Computed values

compound  symmetry  method  result  experimental value
orthorhombic Ir2Pt3V3  Immm  r2SCAN meta-GGA  DOS at E_F with SOC 0.65 per eV per atom; atomization energy per atom with SOC 5.82 eV/atom  -
rhombohedral Cs2F6IP  R-3m  r2SCAN meta-GGA  number of electrons in occupied 5p states per Cs atom 6.0; band center ε_5p − E_VBM of occupied Cs states -6.90 eV; number of electrons in occupied 3p states per P atom 0.8; band center ε_3p − E_VBM of occupied P states -8.66 eV; number of electrons in occupied 5p states per I atom 5.8; band center ε_5p − E_VBM of occupied I states -0.12 eV  -
Li4Sr3Sn2N6  C2/m  r2SCAN meta-GGA  energy above the convex hull 4 meV per atom; cohesive energy 3.69 eV/atom; ρ_calc 4.67 g cm⁻³; formation energy per atom including spin-orbit coupling -0.558 eV/atom  -
orthorhombic Hf2IrZr  Cmcm  r2SCAN meta-GGA  modulus of the zirconium nuclear quadrupole coupling e²Qq/h 38.7 MHz; highest zero-field quadrupole resonance frequency of the Zr nuclei 10.7 MHz  -
tetragonal BaPt2Sb2  P4/nmm  HSE06 hybrid DFT  calculated VBM–CBM gap 0.00 eV  band gap 0 eV (CaBe2Ge2 type, a metal, no gap)
Sr2Pd3Al4Si  P-4m2  r2SCAN meta-GGA  atomic volume 20.0 A^3/atom  -
orthorhombic GaInSe5Sr2  Cmc21  r2SCAN with spin–orbit coupling  valence-band spin splitting Δ_v 0.00 meV; linear-in-k valence-band spin-splitting parameter 0.17 eV Å; conduction-band spin splitting 0.00 meV; spin-splitting coefficient α for conduction electrons 0.20 eV Å  -
orthorhombic AgCl4HgLi  Imma  r2SCAN shifted to the HSE06 gap  index of refraction for a-polarized light (589 nm) 1.99; n_b(589 nm) 2.05; refractive index for 589 nm light polarised parallel to the c-axis 2.03  -
tetragonal Co2InTi3  P4/mmm  r2SCAN meta-GGA  net magnetic moment μ 0.00 μ_B/atom  -
tetragonal Ni4Pt4Rh  I4/mmm  r2SCAN meta-GGA  volume-normalised absorption cross-section of a small spherical particle in water over 400–700 nm 13 μm²/μm³; volume-normalised absorption cross-section of a small spherical particle in water over 700–1350 nm 2.9 μm²/μm³  -
Sr4(BO3)2(O2)  P-1  r2SCAN meta-GGA  mean Sr Bader volume 17.2 Å3; mean B Bader volume 1.7 Å3; mean O Bader volume 16.5 Å3  -
Pd3AuZn4  P4/mmm  r2SCAN meta-GGA  reflectance at 450 nm 48 %; reflectance at 550 nm 61 %; reflectance at 633 nm 74 %; reflectance at 650 nm 77 %  -
tetragonal AlRe2  I4/mmm  r2SCAN meta-GGA  Re 5d partial density of states at the Fermi level per eV per Re atom 0.56; Al 3p partial density of states at the Fermi level per eV per Al atom 0.10  -
Fe8Al3  R-3m  r2SCAN meta-GGA  Fe–Fe nearest-neighbor distance 2.43 angstrom; closest Fe–Al contact distance 2.48 angstrom  -
monoclinic Au2P2Sb  C2/m  r2SCAN meta-GGA  reflectance at 450 nm 47 %; reflectance at 550 nm 48 %; reflectance at 633 nm 53 %; reflectance at 650 nm 54 %  -
hexagonal HoMn2  P63/mmc  r2SCAN meta-GGA  mean Ho Bader volume 18.2 Å3; mean Mn Bader volume 20.4 Å3  -
triclinic F5O7V4  P1  r2SCAN+U  electron effective mass along b 0.97 mₑ  -
cubic CaF2  Fm-3m  GW (G₀W₀@r2SCAN)  calculated min. direct gap 11.84 eV; spectral weight of the quasiparticle peak at the VBM 0.81; Z factor at the conduction band edge 0.89  smallest direct gap 12.1 eV (far-UV reflectance)
Np2Ti2O5S2  I4/mmm  r2SCAN meta-GGA  calculated min. direct gap 0.09 eV; calculated band gap with SOC 0.00 eV  -
monoclinic Bi3InLaMg  P21/m  r2SCAN+rVV10  reflectance at 450 nm 56 %; reflectance at 550 nm 54 %; reflectance at 633 nm 52 %; reflectance at 650 nm 52 %  -
tetragonal AlCd3Sc4  P4/mmm  r2SCAN meta-GGA  density of states at the Fermi level 0.76 per eV per atom  -
ErTl3  Pm-3m  r2SCAN meta-GGA  number of electrons in occupied 5d states per Er atom 2.1; occupied Er 5d band centre relative to E_F -2.24 eV; number of electrons in occupied 6s states per Tl atom 1.3; occupied Tl 6s band centre relative to E_F -6.31 eV; number of electrons in occupied 6p states per Tl atom 1.8; occupied Tl 6p band centre relative to E_F -3.00 eV  -
monoclinic CuO12V5  C2  r2SCAN+U  VB effective density of states at 300 K 9.8e+20 cm⁻³; separation of the two highest valence bands in the VBM spin channel 0.47 eV; absolute energy difference between the majority- and minority-spin VBMs 0.17 eV  -
hexagonal BaLaTe2  P63/mmc  HSE06 hybrid DFT  calculated VBM–CBM gap 0.00 eV  -